{"compound": "TaBe2", "space_group": "Fd-3m", "method": "PBEsol", "volume [Å3/atom]": 11}
{"compound": "YZrCo2Ge4", "space_group": "Immm", "method": "r2SCAN", "volume [Å3/atom]": 17}
{"compound": "Pt2CuZn", "space_group": "P4/mmm", "method": "PBEsol", "volume [Å3/atom]": 14}
{"compound": "NbTe4I", "space_group": "P-1", "method": "r²SCAN+D4", "volume [Å3/atom]": 34}
{"compound": "LiPd4H3", "space_group": "I-4m2", "method": "PBEsol", "volume [Å3/atom]": 10}
{"compound": "1T-TiTe2", "space_group": "P-3m1", "method": "r2SCAN", "volume [Å3/atom]": 29, "measured": "volume 26.76 Å³/atom (diffraction)"}
{"compound": "Zn5O4Cl2", "space_group": "P-4m2", "method": "r²SCAN+rVV10", "volume [Å3/atom]": 14}
{"compound": "LiBr3·2H2O", "space_group": "P1", "method": "r²SCAN+rVV10", "volume [Å3/atom]": 16}
{"compound": "AlSbI6", "space_group": "R-3", "method": "r²SCAN+rVV10", "volume [Å3/atom]": 36, "measured": "AlSbI6 (C2/m): volume 43.04 Å³/atom (diffraction)"}
{"compound": "Na3TiPt2", "space_group": "P4/mmm", "method": "r2SCAN", "volume [Å3/atom]": 22}
{"compound": "KZnSb", "space_group": "P6_3/mmc", "method": "r²SCAN+rVV10", "volume [Å3/atom]": 30, "measured": "volume 31.24 Å³/atom (diffraction)"}
{"compound": "KZnBe3F9", "space_group": "P-6c2", "method": "r2SCAN", "volume [Å3/atom]": 13, "measured": "volume 12.90 Å³/atom (diffraction)"}
{"compound": "Li2MoOsAl4", "space_group": "P4/mmm", "method": "r2SCAN", "volume [Å3/atom]": 14}
{"compound": "La2C2Cl", "space_group": "P3_121", "method": "r2SCAN", "volume [Å3/atom]": 21}
{"compound": "Ta4O5", "space_group": "Cmmm", "method": "r²SCAN+rVV10", "volume [Å3/atom]": 12}
{"compound": "AgCdScI6", "space_group": "P312", "method": "r²SCAN+rVV10", "volume [Å3/atom]": 34}